Crystal  Space group  System  Theory  Result  experimental value
SiO2  Ibam  Sn substituting for Si (site 2 of 2), 1 in 12  r2SCAN+rVV10  calculated largest energy gap near the Fermi level 4.952 eV; calculated HOMO-LUMO gap 4.952 eV  undoped SiO2 (P3121): band gap = 8.6 eV (XPS valence edge plus core-level electron energy loss onset)
Ti3VC2P2  No. 156  Nb-for-vanadium substitution (Nb_V), 1/4 substitution  r²SCAN  substitution energy E_sub -0.15 eV  -